Simulation summary

Formula & Space group & Case & Theory & Remark & Result & measured \\
\hline
CdZnO2 & P-4m2 & on the lattice of MgZnO2 & DFT (LDA) & - & theoretical energy band gap 0.00 eV & - \\
Na3BrI2 & P-3m1 & - & GW (G₀W₀@PBE) & - & theoretical minimum direct energy gap 5.307 eV & - \\
MnCu4Ni3O8 & R-3m & - & PBE+U & - & length of lattice vector a 6.033 Å; unit-cell edge length c 14.81 Å & - \\
AuGaTe2 & Cmmm & P4/mmm order with 67% unlike pairs & DFT-PBE & - & mass density 8.700 g/cm^3; average nearest-neighbour interatomic distance 2.904 Å & - \\
MnFeCr4S8 & F-43m & -1% uniaxial strain along [110] & DFT-PBEsol & not the ground state & max. atomic spin moment m_s 3.921 Bohr magnetons; energy relative to the unstrained structure 0.548 meV/atom; stress along the uniaxial loading direction (positive for tension) -0.816 GPa & - \\
GaAlNAs & P3m1 & +2% biaxial strain in the (0001) plane & DFT-PBE & - & (0001) out-of-plane strain -1.093 % & - \\
TiTa3Mo4 & Cmm2 & -0.5% biaxial strain in the (010) plane & EAM (force field) & - & energy relative to the unstrained structure 0.918 meV/atom; average in-plane stress (σ_xx + σ_yy)/2 (tensile > 0) -1.788 GPa & - \\
germanium(IV) sulfide & - & isolated sheet, -0.8% biaxial strain in its plane & DFT-PBE & - & average nearest-neighbour interatomic distance 2.257 Å; vertical distance between the top and bottom atoms 2.872 Å; minimum first-shell distance around S 2.257 Å; longest center-to-vertex distance in the S coordination polyhedron 2.257 Å & - \\
PbSe & Cmcm & - & DFT (LDA) & - & theoretical energy band gap 0.64 eV & PbSe (Fm-3m): band gap = 0.28 eV (direct) \\
TaMoSe3Te & - & isolated sheet & rSCAN & doubtful & work function φ 5.60 eV & - \\
TiCoAl4 & R-3m & - & PET-OMat-S (machine-learned potential) & - & ΔE_f -0.04 eV atom⁻¹ & - \\
CaPd2As2 & I4/mmm & -3% biaxial strain in the (001) plane & rSCAN & doubtful & energy relative to the unstrained structure 13.70 meV/atom & - \\
FeIrPt2 & Fm-3m & - & PW91 & - & magnetic moment 0.81 μ_B/atom & - \\
Ni3Al4 & C2/m & +0.75% shear strain between [001] and [010] & DFT-PBEsol & - & average nearest-neighbour interatomic distance 2.392 Å; minimum first-shell distance around Al 2.375 Å; longest center-to-vertex distance in the Al coordination polyhedron 2.491 Å & - \\
bismuth(III) telluride & R-3m & +2.4% biaxial strain in the (0001) plane & PBE+D3(BJ) & - & energy relative to the unstrained structure 7.293 meV/atom; average in-plane stress (σ_xx + σ_yy)/2 (tensile > 0) 1.406 GPa & - \\
tetragonal BaNi2As2 & - & -2% uniaxial strain along [001] & DFT-PBE & - & length of lattice vector a 4.186 Å; unit-cell edge length c 11.62 Å; mass density 6.600 g/cm^3; average nearest-neighbour interatomic distance 2.588 Å; minimum first-shell distance around As 2.369 Å; longest center-to-vertex distance in the As coordination polyhedron 2.369 Å & unstrained BaNi2As2 (I4/mmm): a = 4.144, c = 11.656 Å (single crystal, 250 K, single-crystal X-ray diffraction) \\